Crystal, Symmetry, System, Functional, V/N [Å³/atom], measured
USi, Cmcm, no spin, DFT (r2SCAN), 18.6, -
WSe6ICl6, P-1, -, r²SCAN+rVV10, 27.6, -
MgV4O5, C2/m, -, DFT (r2SCAN), 9.7, -
H-LaBO3, P21/m, -, DFT (r2SCAN), 12.9, volume = 12.86 Å³/atom (diffraction)
RbPd2F5, Imma, -, DFT (r2SCAN), 16.2, -
KInSn2S6, C2/m, -, r²SCAN+rVV10, 27.5, -
RbNi6O11, P31m, -, r²SCAN+rVV10, 12.2, -
K3FeF6, R-3, -, r²SCAN+U, 16.6, -
YFe2Be2, I4/mmm, -, DFT (r2SCAN), 13.8, -
Fe(OH)Cl, P-3m1, -, r²SCAN+rVV10, 13.4, -
Na2CdCl4, Cmmm, -, r²SCAN+rVV10, 24.2, -
K2Ag2SiS4, Fddd, -, r²SCAN+rVV10, 23.7, -
Ni2Mn3F10, C2/m, -, r²SCAN+U, 12.0, -
CdCl2-type CoCl2, -, -, r²SCAN+U+rVV10, 20.9, volume = 21.09 Å³/atom (diffraction)
V2Rh3Ir3, R-3m, -, DFT (r2SCAN), 13.6, -
Cs2SnO2S, Cmcm, -, DFT (PBE), 26.0, -